Simulation summary

* Cs2PdI6 (I4/mmm, #139): r²SCAN+rVV10 theoretical min. direct gap 0.781 eV
* IrNi3Si4 (Pm, #6): r2SCAN ⟨d_NN⟩ (Ir site, 10-fold coordination) 2.549 angstrom
* zinc-blende GaAs (F-43m), +3% uniaxial strain along [110], other dimensions held: PBE average nearest-neighbor distance ⟨d_NN⟩ 2.510 angstrom, shortest As–neighbor distance in the first coordination shell 2.510 angstrom, longest As bond length in the first coordination shell 2.536 angstrom
* Na6PBi (P-6m2, #187), +2.25% equibiaxial strain in (0001): r2SCAN strain-induced change in total energy 7.165 meV atom⁻¹, average in-plane stress (tensile positive) 1.265 GPa
* NaVPO5 (C2/c, #15), ferromagnetic: r2SCAN lattice constant a 6.524 angstrom, b-axis lattice constant 8.467 angstrom, unit-cell edge length c 6.890 angstrom, ρ_calc 3.542 g/cm3, average nearest-neighbor distance ⟨d_NN⟩ 1.695 angstrom, angle between the a and c axes of the conventional cell 114.3 degrees
* ordered PbHf0.5Ti0.5O3 (Pmm2, #25), -1% equibiaxial strain in (100): PBEsol volume per atom 13.1 Å3/atom
* Ga2NP (P-4m2, #115), [100] axis strained uniaxially by -1.2%: PET-MAD-S 1.6 (machine-learned potential) (remark: without LO-TO splitting) highest-frequency Γ mode without LO–TO splitting 519 1/cm
* Pb2CrSe2Te (P3m1, #156): MACE-MPA-0 (machine-learned potential) (remark: doubtful: it relaxed to a cell whose proportions differ from the given one's by over 8%) min. optical phonon freq. at Γ (imag. as negative) 42.96 1/cm
* WS2 (P6_3/mmc, #194), [11-20] axis strained uniaxially by +1%: r2SCAN average high-frequency dielectric constant 11.24, static refractive index n(0) averaged over directions 3.352; vs observed: unstrained WS2 (3R, R3m): electronic permittivity = 6.8 (along c, 77 K, derived from reflectance at 0.83 um, liquid-nitrogen temperature); unstrained WS2 (P63/mmc): refractive index = 3.75 (at 1550 nm, in the basal plane, spectroscopic ellipsometry)
* HfSiO4 (C2, #5), under an applied pressure of 3 GPa: HSE06 theoretical VBM–CBM gap 6.68 eV; vs observed: HfSiO4 (amorphous) at ambient pressure: band gap = 6.0 eV
* ordered AlP0.625As0.25Sb0.125 (R3m, #160): PET-OMat-S (machine-learned potential) min. optical phonon freq. at Γ (imag. as negative) 38.88 1/cm
* cubic perovskite KNiF3 (Pm-3m, #221), +1.5% equibiaxial strain in (001): PBE (remark: not the ground state) min. optical phonon freq. at Γ (imag. as negative) 118.0 1/cm
* InFeF4 (C2/c, #15): PBE+U net spin moment 0.00 Bohr magnetons per atom
* Ag2Cu3InSn2 (Pm, #6), +1% equibiaxial strain in (100): PET-OMAD-S (machine-learned potential) strain-induced change in total energy 0.994 meV atom⁻¹, average in-plane stress (tensile positive) 0.818 GPa
* LaCr9Ge4 (I4/mcm): PBE net spin moment 0.00 Bohr magnetons per atom
* MnAu2Al (Fm-3m): r2SCAN (remark: without LO-TO splitting) highest-frequency Γ mode without LO–TO splitting 207 1/cm
* Hf8Mo4CN3 (P-3m1): r2SCAN formation energy -0.67 eV/atom
* GaBP2 (P-6m2, #187): rVV10 theoretical VBM–CBM gap 0.20 eV
* NbTa3P4 (Pm), +2.4% uniaxial strain along [100], other dimensions held: PBE average nearest-neighbor distance ⟨d_NN⟩ 2.514 angstrom, shortest Nb–neighbor distance in the first coordination shell 2.514 angstrom, longest Nb bond length in the first coordination shell 2.726 angstrom
* Ca2H3PO6 (P-62m), +3.6% uniaxial strain along [0001]: r2SCAN strain-induced change in total energy 4.233 meV atom⁻¹, uniaxial tensile stress (negative in compression) 3.563 GPa
* YNbCoNi (Amm2, #38), under an applied pressure of 6 GPa: LDA theoretical VBM–CBM gap 0.00 eV
* Hf5Al2C3 (R-3m), at 12 GPa: r2SCAN density of states within about 0.2 eV of the Fermi energy 0.256 states/eV per atom
* ordered GeS0.25Se0.5Te0.25 (Pm, #6), [100] axis strained uniaxially by +2.4%: rev-vdW-DF2 conduction-band effective mass 0.35 m0
* PtSeTe (P3m1, #156): optB88-vdW density of states within about 0.2 eV of the Fermi energy 0.328 states/eV per atom